{"compound": "Ca₃W₂N₆", "space_group": "I4/mmm, tetragonal", "system": "-3.6% (001) biaxial strain", "method": "DFT-HSE06", "average volume per atom [Å3/atom]": 13}
{"compound": "CrRu₂Ga", "space_group": "Fm-3m, cubic", "method": "r2SCAN-L", "average volume per atom [Å3/atom]": 13}
{"compound": "SrMg₃O₄", "space_group": "Pm-3m, cubic", "method": "AM05", "average volume per atom [Å3/atom]": 12}
{"compound": "LiZrRuSb", "space_group": "F-43m, cubic", "method": "DFT (LDA)", "average volume per atom [Å3/atom]": 16}
{"compound": "LuAuOS", "space_group": "Cmme, orthorhombic", "method": "DFT-HSE06", "average volume per atom [Å3/atom]": 17}
{"compound": "PtRh₂Ga", "space_group": "Cmmm, orthorhombic", "method": "PET-MAD-S 1.6 (machine-learned potential)", "average volume per atom [Å3/atom]": 14}
{"compound": "LaCuSn₃", "space_group": "I4mm, tetragonal", "method": "DFT-r2SCAN", "average volume per atom [Å3/atom]": 25}
{"compound": "CdSnF₆", "space_group": "Fm-3m, cubic", "measured": "CdSnF6 (R-3): volume 15.06 Å³/atom (diffraction)", "method": "DFT-PBEsol", "average volume per atom [Å3/atom]": 18}
{"compound": "LaFeF₆", "space_group": "Fm-3m, cubic", "method": "DFT-PBEsol", "average volume per atom [Å3/atom]": 19}
{"compound": "MgSc₂HfN₄", "space_group": "P2/m, monoclinic", "system": "+1% strain applied along the [100] axis", "method": "DFT-PBEsol", "average volume per atom [Å3/atom]": 11}
{"compound": "MoSSe", "space_group": "Cm, monoclinic", "system": "+1.5% (100) biaxial strain", "method": "HSE06+D3(BJ)", "average volume per atom [Å3/atom]": 18}
{"compound": "TiIrSi", "space_group": "P-62m, hexagonal", "method": "r2SCAN+rVV10", "average volume per atom [Å3/atom]": 14}